{"compound": "Fe2CoNi(110) slab", "space_group": "P4/mmm, no. 123", "system": "6.1 Å slab", "method": "PBEsol", "largest atomic spin magnetic moment [μB]": 2.867}
{"compound": "spinel cadmium thiochromite", "space_group": "Fd-3m, no. 227", "method": "PBE", "largest atomic spin magnetic moment [μB]": 2.860, "lab value": "ordered moment = 3 μB (normal cubic spinel, single crystal, for Cr, 2 K, SQUID magnetometry)"}
{"compound": "Mn2Co4TlGa", "space_group": "R-3m, no. 166", "method": "PBE", "largest atomic spin magnetic moment [μB]": 2.800}
{"compound": "TiNbO4", "space_group": "P-421m, no. 113", "method": "r2SCAN", "largest atomic spin magnetic moment [μB]": 0.397}